First-principles data

crystal, symmetry, case, functional, remark, result, experiment
SrCaTiSnO6, Pmmm, -, rSCAN, -, theoretical bandgap 3.29 eV, -
4Hb-tantalum(IV) selenide, #194, -, r²SCAN, doubtful: it includes the strain energy of another functional's geometry, E_form -0.89 eV per atom, -
AlInCu2O4, #164, -, GGA-PBEsol, -, c33 459.5 GPa; c44 23.38 GPa, -
ZnCdSi2Bi4, #82, -, r²SCAN+SOC, -, density of states within about 0.4 eV of the Fermi energy 0.099 states/eV per atom, -
PTeAsSe2, #8, "two-dimensional structure, 2-layer slab", PBE+D3(BJ), -, cleavage energy E_cl 0.54 J m-2, -
AlGaAsP, #24, -, r²SCAN, -, excess enthalpy over a mechanical mixture of P-4m2 GaAlP2 and P-4m2 GaAlAs2 3.463 meV atom⁻¹, -
MoWS4, #187, -, GW (G0W0@LDA), -, theoretical bandgap 1.16 eV, "MoWS4 (alloy, P63/mmc): band gap 1.4 eV (photoluminescence at ambient conditions)"
HfSeTe, #156, "two-dimensional structure, 1 ML", GGA-PBE, -, density of states within about 0.2 eV of the Fermi energy 0.167 states/eV per atom, -
ZrSe3, P21/m, "sheet, 1 layer", rev-vdW-DF2, -, E_form -1.04 eV per atom, -
MoTaS2Se2, #156, -, PBE+D3(BJ), -, density of states within about 0.4 eV of the Fermi energy 0.358 states/eV per atom, -
GaAlIn4As4Sb2, #5, -, PET-MAD-S 1.6+D3(BJ) (machine-learned potential), -, bulk modulus K 55 GPa, -
Ge3Sn3N8, #6, "Sb on the Ge site (Sb_Ge) (site 1 of 3), on 1 of 6 sublattice sites", r²SCAN, -, theoretical max. energy gap near E_F 0.881 eV; theoretical highest occupied to lowest unoccupied eigenvalue gap 0.000 eV, -
Mo2SSe3, #12, -, PBE+D3(BJ), -, mean atomic volume 19.1 A^3/atom, -
elemental selenium (Se), #221, -, GGA-PBEsol, -, unit-cell parameter a 2.787 Å; ρ 6.060 g/cm^3; average nearest-neighbour interatomic distance 2.787 Å; average nearest-neighbor distance around Se (CN = 6) 2.787 Å, "Se (hexagonal (metallic), P3121): density 4.79 g/cm³"
aluminium diboride (AlB2), #191, "(11-20) face, 12.0 Å slab", RPBE, -, work function Φ 4.61 eV, -
ZnCdMg2O4, #156, -, MACE-MPA-0+D3(BJ) (machine-learned potential), -, c44 28.15 GPa; Poisson's ratio (Voigt–Reuss–Hill average) 0.365; polycrystalline P-wave velocity 5.864 km s⁻¹; isotropic aggregate V_S 2.700 km s⁻¹; θ_D^el 385.4 K, -
LaMn2Si2, I4/mmm, "(101) surface, 11.3 Å film", r²SCAN, -, density of states within about 0.2 eV of the Fermi energy 0.645 states/eV per atom; spin polarization P close to the Fermi level -24.47 %; maximum atom-resolved spin moment 3.216 μB, -
WNbS2Te2, #187, "neutral W antisite on the Te site (W_Te), 24 atoms per supercell", r²SCAN+rVV10, -, density of states within about 0.4 eV of the Fermi energy 0.323 states/eV per atom, -
RuRe (11-20), #166, 9.5 Å slab, GGA-PBEsol, -, average nearest-neighbour interatomic distance 2.562 Å; z_max − z_min of the slab's atomic positions 7.846 Å; minimum atomic pair distance r_min 2.467 Å, -
CuGaAsCl, Cc, -, GGA-PBE, doubtful: the gap is so narrow that the bands may be inverted, effective mass of electrons 0.16 m₀, -
GaInSSe, #160, -, PBE+D3(BJ), -, E_form -0.55 eV per atom, -
CSi7, #38, "P on the C site (P_C), on 1 of 4 sublattice sites", GGA-PBEsol, -, density of states within about 0.4 eV of the Fermi energy 0.129 states/eV per atom, -
W2SSe3, #156, "N on the Se site (N_Se) (site 2 of 3), on 1 of 12 sublattice sites", rev-vdW-DF2, -, unit-cell parameter a 3.247 Å; c lattice constant 12.88 Å; mean dopant–neighbour distance over the 3 closest atoms 2.017 Å; relative change in mean atomic volume -1.607 %, -
CaSrSi (010), #62, 7.3 Å slab, GGA-PBEsol, -, surface energy 0.83 J m-2, -